DFT results

formula	symmetry	method	remark	result	measured
rhombohedral vanadium platinum antimonide VPt<sub>2</sub>Sb<sub>3</sub>	R-3, No. 148	r²SCAN+rVV10	the magnetic order is undecided	largest atomic moment 2.60 μB; magnetisation 0.28 T; size of the spin polarisation at Fermi level 23 %; lead of parallel spins over the best other order -1 meV per magnetic atom	-
triclinic lithium iron(III) pyrophosphate (LiFeP<sub>2</sub>O<sub>7</sub>)	P-1, No. 2	r²SCAN+U	-	largest atomic moment 3.51 μB; magnetisation 0.00 T; lead of parallel spins over the best other order -2.3 meV per magnetic atom	LiFeP2O7 (P21): ordered moment = 4.6 μB (for Fe, at 1.5 K)
monoclinic AlCrFeScTe<sub>6</sub>	P2<sub>1</sub>/m, No. 11	r²SCAN+rVV10	-	largest atomic moment 3.38 μB; magnetisation 0.00 T; lead of parallel spins over the best other order -131 meV per magnetic atom	-
Fe4Ti3O12	P1	r²SCAN+U	-	largest atomic moment 3.78 μB; magnetisation 0.00 T; lead of parallel spins over the best other order -199 meV per magnetic atom	-
PdSb2O6	P-31m	DFT (r2SCAN)	-	largest atomic moment 1.37 μB; magnetisation 0.00 T; lead of parallel spins over the best other order -36 meV per magnetic atom	-
tetragonal Fe<sub>2</sub>KLaO<sub>12</sub>Os<sub>2</sub>Sr<sub>2</sub>	P4/mmm, No. 123	r²SCAN+U	-	largest atomic moment 3.85 μB; magnetisation 0.00 T; lead of parallel spins over the best other order -226 meV per magnetic atom	-
rhombohedral indium aluminum niobium telluride InAlNbTe<sub>5</sub>	R3m, No. 160	r²SCAN+rVV10	the magnetic order is undecided	largest atomic moment 0.90 μB; magnetisation 0.05 T; size of the spin polarisation at Fermi level 47 %; lead of parallel spins over the best other order 0.0 meV per magnetic atom	-
rhombohedral europium copper selenide Eu<sub>3</sub>Cu<sub>2</sub>Se<sub>4</sub>	R-3m, No. 166	hybrid DFT (HSE06)	the magnetic order is undecided	largest atomic moment 6.91 μB; magnetisation 1.09 T; lead of parallel spins over the best other order 0.0 meV per magnetic atom	-
cubic Laves phase LaRu<sub>2</sub>	-	DFT (r2SCAN)	the magnetic order is undecided	largest atomic moment 0.19 μB; magnetisation 0.07 T; size of the spin polarisation at Fermi level 44 %; lead of parallel spins over the best other order 1.2 meV per magnetic atom	-
tetragonal erbium chromium cobalt silicide ErCrCoSi<sub>2</sub>	P4/nmm, No. 129	DFT (r2SCAN)	4f moments left out	largest atomic moment 3.00 μB; magnetisation 0.00 T; size of the spin polarisation at Fermi level 0.00 %; lead of parallel spins over the best other order -256 meV per magnetic atom	-
CrHfTe4	P2/m	r²SCAN+rVV10	the magnetic order is undecided	largest atomic moment 3.03 μB; magnetisation 0.18 T; size of the spin polarisation at Fermi level 36 %; lead of parallel spins over the best other order 1 meV per magnetic atom	-
Sr3YFeN4	P-1	DFT (r2SCAN)	-	largest atomic moment 3.33 μB; magnetisation 0.00 T; lead of parallel spins over the best other order -46 meV per magnetic atom	-
C15 CaIr<sub>2</sub>	-	DFT (r2SCAN)	-	largest atomic moment 0.24 μB; magnetisation 0.10 T; size of the spin polarisation at Fermi level 2 %; lead of parallel spins over the best other order 4.8 meV per magnetic atom	-
monoclinic silver palladium gallium oxide Ag<sub>3</sub>PdGaO<sub>4</sub>	P2<sub>1</sub>/m, No. 11	DFT (r2SCAN)	the magnetic order is undecided	largest atomic moment 0.35 μB; magnetisation 0.00 T; size of the spin polarisation at Fermi level 0.00 %; lead of parallel spins over the best other order -4 meV per magnetic atom	-
cubic barium ruthenium oxide Ba<sub>2</sub>Ru<sub>2</sub>O<sub>7</sub>	Fd-3m, No. 227	DFT (r2SCAN)	-	largest atomic moment 1.42 μB; magnetisation 0.02 T; size of the spin polarisation at Fermi level 35 %; lead of parallel spins over the best other order -56.2 meV per magnetic atom	-
orthorhombic manganese(II) oxide (MnO)	Pca2<sub>1</sub>, No. 29	hybrid DFT (HSE06)	-	largest atomic moment 4.01 μB; magnetisation 0.00 T; lead of parallel spins over the best other order -160 meV per magnetic atom	MnO (Fm-3m): ordered moment = 4.58 μB (for Mn)
triclinic copper titanium oxide Cu<sub>2</sub>TiO<sub>4</sub>	P-1, No. 2	DFT (r2SCAN)	-	largest atomic moment 0.60 μB; magnetisation 0.00 T; lead of parallel spins over the best other order -51 meV per magnetic atom	-
monoclinic strontium yttrium silicide Sr<sub>3</sub>Y<sub>2</sub>Si<sub>3</sub>	Pc, No. 7	DFT (r2SCAN)	the magnetic order is undecided	largest atomic moment 0.17 μB; magnetisation 0.02 T; size of the spin polarisation at Fermi level 52 %; lead of parallel spins over the best other order 0.0 meV per magnetic atom	-
monoclinic yttrium nickel tin selenide Y<sub>2</sub>NiSnSe<sub>6</sub>	C2/m, No. 12	r²SCAN+rVV10	-	largest atomic moment 1.40 μB; magnetisation 0.00 T; lead of parallel spins over the best other order -7 meV per magnetic atom	-
tetragonal manganese titanium nitride Mn<sub>2</sub>Ti<sub>3</sub>N<sub>5</sub>	P4/mmm, No. 123	DFT (r2SCAN)	-	largest atomic moment 3.49 μB; magnetisation 0.00 T; size of the spin polarisation at Fermi level 0.00 %; lead of parallel spins over the best other order -66 meV per magnetic atom	-
triclinic europium tantalum sulfide EuTa<sub>2</sub>S<sub>6</sub>	P-1, No. 2	DFT (r2SCAN)	-	largest atomic moment 6.66 μB; magnetisation 0.00 T; size of the spin polarisation at Fermi level 0.00 %; lead of parallel spins over the best other order -4 meV per magnetic atom	-
Fe3Pd4Au	P4/mmm	DFT (r2SCAN)	-	largest atomic moment 3.47 μB; magnetisation 1.13 T; size of the spin polarisation at Fermi level 62 %; lead of parallel spins over the best other order 12 meV per magnetic atom	-
rhombohedral Ba<sub>6</sub>IrNi<sub>3</sub>O<sub>18</sub>Sc<sub>2</sub>	R-3m, No. 166	hybrid DFT (HSE06)	the magnetic order is undecided	largest atomic moment 1.20 μB; magnetisation 0.00 T	-
triclinic copper iron titanium oxide Cu<sub>4</sub>FeTiO<sub>6</sub>	P1, No. 1	r²SCAN+U	-	largest atomic moment 3.97 μB; magnetisation 0.00 T; lead of parallel spins over the best other order -12 meV per magnetic atom	-
monoclinic Ca<sub>4</sub>NiO<sub>2</sub>S<sub>5</sub>Zn<sub>2</sub>	C2/m, No. 12	DFT (r2SCAN)	the magnetic order is undecided	largest atomic moment 1.36 μB; magnetisation 0.00 T; size of the spin polarisation at Fermi level 0.00 %; lead of parallel spins over the best other order -2 meV per magnetic atom	-
tetragonal ZrFe<sub>3</sub>Co<sub>8</sub>Al<sub>4</sub> intermetallic	P4/mmm, No. 123	DFT (r2SCAN)	-	largest atomic moment 2.97 μB; magnetisation 0.98 T; size of the spin polarisation at Fermi level 91 %; lead of parallel spins over the best other order 5 meV per magnetic atom	-
orthorhombic manganese gallium boride Mn<sub>22</sub>GaB<sub>6</sub>	Imm2, No. 44	DFT (r2SCAN)	-	largest atomic moment 3.61 μB; magnetisation 0.38 T; size of the spin polarisation at Fermi level 34 %	-
rhombohedral scandium molybdenum oxide ScMoO<sub>3</sub>	R3c, No. 161	r²SCAN+U	-	largest atomic moment 1.71 μB; magnetisation 0.00 T; lead of parallel spins over the best other order -38 meV per magnetic atom	-
tetragonal ZrFeSn<sub>2</sub> intermetallic	P-4m2, No. 115	DFT (r2SCAN)	the magnetic order is undecided	largest atomic moment 2.85 μB; magnetisation 0.38 T; size of the spin polarisation at Fermi level 33 %; lead of parallel spins over the best other order 0.0 meV per magnetic atom	-
rhombohedral strontium iron vanadium oxide SrFe<sub>4</sub>V<sub>2</sub>O<sub>12</sub>	R3m, No. 160	r²SCAN+U	-	largest atomic moment 3.85 μB; magnetisation 0.00 T; lead of parallel spins over the best other order -187 meV per magnetic atom	-
hexagonal CeClI	P6<sub>3</sub>mc, No. 186	r²SCAN+U	the magnetic order is undecided	largest atomic moment 1.33 μB; magnetisation 0.00 T; lead of parallel spins over the best other order 0.0 meV per magnetic atom	-
monoclinic nickel iron aluminum sulfide NiFeAl<sub>2</sub>S<sub>5</sub>	P2/m, No. 10	r²SCAN+rVV10	-	largest atomic moment 3.37 μB; magnetisation 0.00 T	-